DFT results

Formula  Space group  Case  Method  Remark  Conduction band minimum below the vacuum level [eV]  experiment
ZrSe2 (zirconium selenide)  P-6m2, No. 187  two-dimensional (2D) nanosheet, 2 ML  LDA  doubtful: the result may have an error that comes from the set-up or the analysis  5.58  ZrSe2 (P-3m1): electron affinity = 5.02 eV ((001) face, photoemission threshold minus known band gap)
BaSnNb2O8 (barium tin niobium oxide)  C2/m, No. 12  (110) face, 10.0 Å thick  v2-sregTM  -  2.64  -
CaZn2P2  P-3m1  (10-11) surface, 12.3 Å film  PBEsol  -  3.93  -
Cd4ZnSTe4(11-20) surface  R3m, No. 160  6.6 Å thick  vdW-DF2  -  4.38  -
Li2MgZnN2 (lithium magnesium zinc nitride)  R3m, No. 160  (11-20) face, 5.2 Å thick  SCAN+rVV10  -  2.99  -
Ba2CN2Br2(010) surface  C2/m, No. 12  9.2 Å thick  HSE06  -  1.39  -
Sr4PbS5 (strontium lead sulfide)  I4/mmm, No. 139  (100) face, 4.2 Å thick  GAM  -  2.35  -
BaSnS3 (barium tin sulfide)  Pnma, No. 62  (010) face, 3.9 Å thick  PBEsol  -  3.77  -
Ba2SrWO6  C2/m  (010) surface, 12.0 Å film  HSE06  -  1.89  -
W2Se3Te  P2/m, No. 10  two-dimensional (2D) nanosheet, 1-layer-thick film  r2SCAN+D3(BJ)  doubtful  3.84  -
Li2BrI  Cm  (010) surface, 8.6 Å film  r2SCAN+D3(BJ)-ATM  -  1.72  -
Cs2RbScF6 (cesium rubidium scandium fluoride)  Fm-3m, No. 225  (110) face, 13.2 Å thick  HISS+SOC  -  1.22  -
In2Al3Sb5 (indium aluminum antimonide)  Imm2, No. 44  (100) face, 8.9 Å thick  r2SCAN  -  3.89  -
CaO2  C2/c  (010) surface, 7.1 Å film  LDA  -  1.90  -
CuIn2AsTe2(100) surface  I-4m2, No. 119  4.4 Å thick  GAM  -  3.84  -
CsGaSe2 (cesium gallium selenide)  C2/c, No. 15  (001) face, 11.3 Å thick  HSE06  -  2.36  -
CrAsTe(100) surface  Pca21, No. 29  12.6 Å thick  SCAN+rVV10  -  4.81  -
Zr2Ni2GaSb  I-42d  (110) surface, 10.5 Å film  TASK  -  3.41  -
wolframite-type ScTaO4(110) surface  P2/c, No. 13  7.3 Å thick  TASK  -  2.32  -
MgHgS2  -  (010) film, about 9 Å thick (on the ordered crystal's own axes), with Cd for the outermost Hg  PBEsol+U  -  4.50  -
Ba2AuP  -  (110) film, about 8 Å thick (on the ordered crystal's own axes)  PBEsol+D3  -  2.70  -
SrScCuTe3 (strontium scandium copper telluride)  P21/m, No. 11  (010) face, 6.3 Å thick  PBEsol  -  3.87  -
Hf2N2O(010) surface  P21/m, No. 11  6.8 Å thick  r2SCAN  -  2.21  -
SrO (strontium oxide)  P63/mmc, No. 194  (10-11) face, 6.0 Å thick  r2SCAN+SOC  -  2.50  SrO (Fm-3m): electron affinity = 1 eV